compound, symmetry, case, functional, remark, result, measured
CaMgVI6, P312, +2% isotropic strain within the (0001) plane, HSE06+D3, -, volume 38 Å³/atom, -
r-BN, R3m, at 4.5 GPa, r2SCAN+rVV10, without LO-TO splitting, highest zone-center phonon frequency 1384 cm-1, "BN (rhombohedral, ABC stacking, R3m) at ambient pressure: highest zone-centre phonon 1366 cm⁻¹ (powder, Raman spectroscopy)"
SiSSe, C2/m, -1.5% isotropic strain within the (001) plane, HSE06+D3, -, lowest optical phonon at the zone centre (negative if imaginary) 49.63 cm⁻¹, -
NbOClBr2, C2, "-2.4% uniaxial strain along [100], other dimensions held", HSE06+D3(BJ), without LO-TO splitting, highest zone-center phonon frequency 698 cm-1, -
wurtzite-stannite MgCu2SiS4, -, -2.4% isotropic strain within the (010) plane, rev-vdW-DF2, -, theoretical band gap 1.9 eV, "unstrained MgCu2SiS4 (orthorhombic, Pmn21): band gap 3.2 eV"
TiP (titanium monophosphide), P-6m2, -, DFT (PBEsol), -, net magnetic moment 0.4 μB/atom, -
InGa4As5, I-4m2, -, DFT (r2SCAN), -, lowest optical phonon at the zone centre (negative if imaginary) 51.80 cm⁻¹; mean lattice thermal conductivity at 300 K 21.32 W/(m K); lattice thermal conductivity across the c axis at 300 K 24.84 W/(m K); mean lattice thermal conductivity at 300 K with a single isotope of each element 21.61 W/(m K), -
NbPt2Se3Te3, P3m1, -, HSE12+SOC, -, density of states within about 0.2 eV of the Fermi level 0.244 states/eV per atom, -
Ti2Ir2NiCuAl2, P-4m2, -, optB86b-vdW, -, formation energy -0.7 eV/atom, -
RuIrGa2, P4/mmm, -, PBEsol+DMFT, -, largest lasting moment of a d shell in the paramagnet 0.070 μB; largest instantaneous moment of a d shell 1.417 μB; mass enhancement of the quasiparticles 1.079, -
Ta4CuGa, I422, -, MACE-MPA-0 (machine-learned potential), -, elastic constant C44 68.52 GPa; Poisson's ratio (Hill average) 0.359; longitudinal speed of sound in a polycrystal 4.253 km/s; transverse speed of sound in a polycrystal 1.994 km/s; elastic Debye temperature 262.4 K, -
Cs2H6GeO6, R-3, -, HSE06+BSE, -, binding energy of the lowest direct exciton 0.846 eV; refractive index at 589 nm with excitons 1.739, -
Lu4Se3S3, Pmc21, -, rev-vdW-DF2, doubtful: it includes the strain energy of another functional's geometry, formation energy -1.9 eV/atom, -
PdNiSn, P4/nmm, -, AM05, -, density of states within about 0.2 eV of the Fermi level 0.262 states/eV per atom, -
SrAgIn, C2/m, -, PET-OMat-S (machine-learned potential), without LO-TO splitting, highest zone-center phonon frequency 130 cm-1, -
NaSrHgBi, F-43m, -, HSEsol, -, theoretical band gap 0.5 eV, -